- YSc2N3 (space group C2/m), +1% biaxial strain in the (001) plane: PBE mean atomic volume 13 Å3/atom
- Hg4S2SeTe (space group P1), Cm order with 46% unlike pairs: PBE mean atomic volume 31 Å3/atom
- BaMgF4 (space group R-3m): PBEsol mean atomic volume 15 Å3/atom; vs measured: BaMgF4 (Cmc21): volume 14.44 Å³/atom (100 K, diffraction)
- NbWHf2Ge8 (space group Pmmm): AM05 mean atomic volume 16 Å3/atom
- FeCr2Se4 (space group C2/m), -3% biaxial strain in the (010) plane: LDA mean atomic volume 14 Å3/atom
- BaSnHfTiO6 (space group F-43m): MACE-MPA-0+D3(BJ) (machine-learned potential) mean atomic volume 13 Å3/atom
- HfTiN2 (space group P-6m2), -3% biaxial strain in the (10-10) plane: PBEsol mean atomic volume 10 Å3/atom
- PtCu3As2 (space group P-4m2): MACE-MPA-0 (machine-learned potential) mean atomic volume 15 Å3/atom
- LiAg2Ge (space group Fm-3m): PBE mean atomic volume 17 Å3/atom; vs measured: volume 15.82 Å³/atom (diffraction)
- Ga2S3 (space group R-3c): PBEsol mean atomic volume 18 Å3/atom; vs measured: Ga2S3 (Cc): volume 21.34 Å³/atom (294 K, diffraction)
- CdZnO2 (space group P-4m2): PBE mean atomic volume 14 Å3/atom
- SnSiO4 (space group Cmmm): MACE-MPA-0 (machine-learned potential) mean atomic volume 10 Å3/atom
- NaCl-type LaP: PBE+D3 mean atomic volume 27 Å3/atom; vs measured: volume 27.34 Å³/atom (diffraction)
- wurtzite GaP, +1.5% biaxial strain in the (0001) plane: GFN1-xTB (tight binding) mean atomic volume 23 Å3/atom; vs measured: unstrained GaP (F-43m): volume 20.24 Å³/atom (diffraction)
- Pb3HfNb2O9 (space group Cmmm), +1% uniaxial strain along [010]: SevenNet-0 (machine-learned potential) mean atomic volume 14 Å3/atom
- SnSi3C4 (space group P-43m), +1% uniaxial strain along [111]: PBE mean atomic volume 12 Å3/atom